[r²SCAN+rVV10] MnCl2Br2 [P-1]: highest spin moment of any atom = 3.169 μ_B
[HSE06] (010) orthorhombic Au₂Zn₂Al surface [Cmc2₁], 13.7 Å film: mean density of states in a window of roughly ±0.2 eV centred on E_F = 0.308 states/eV per atom
[BEEF-vdW] monoclinic Ag₃ScAl₂O₆ [C2/m]: median of the optical transition energies = 4.930 eV, energy relative to the composition-weighted average of AgAlO₂ and AgScO₂ in their R3̄m forms = 27.06 meV atom⁻¹
[PBEsol] hexagonal HoH₃O₃: mean atomic volume = 8.4 Å^3/atom; vs expt.: volume 8.63 Å³/atom (diffraction)
[PBEsol] orthorhombic Zr₃SnO₈ [Immm]: mean atomic volume = 12.6 Å^3/atom
[rev-vdW-DF2] monoclinic Ta₃GeSi₅ [C2]: calculated energy band gap = 0.00 eV
[PBEsol] (112̄0) trigonal Mg₂PbS₃ surface [P3̄m1], 3.8 Å film: electron affinity (EA) = 2.95 eV
[r²SCAN+D3(BJ)] triclinic Sb₃Se₂S [P1]: mean density of states in a window of roughly ±0.4 eV centred on E_F = 0.126 states/eV per atom
[vdW-DF2] rhombohedral Li₄OsH₆ [R3̄c], neutral antisite osmium on the lithium sublattice (Os_Li) (6-fold site), 44-atom cell: total spin magnetic moment of the cell = 1 μ_B, highest spin moment of any atom = 0.494 μ_B
[DD-RSH-CAM] cubic MgTiIrAl [F4̄3m], thallium substitutional on aluminum (Tl_Al), 25% Tl: calculated widest gap in the density of states around E_F = 1.123 eV, calculated gap between the highest occupied and lowest unoccupied levels = 1.123 eV
[r²SCAN] monoclinic MgZnSn₃O₈ [Cm], neutral vacancy on the tin sublattice (V_Sn) (site 2 of 2), 26-atom cell, from the pure elements: E_form = 11.08 eV
[r²SCAN] (010) orthorhombic SrPtZn surface [Pnma], 4.4 Å film: electron work function = 2.52 eV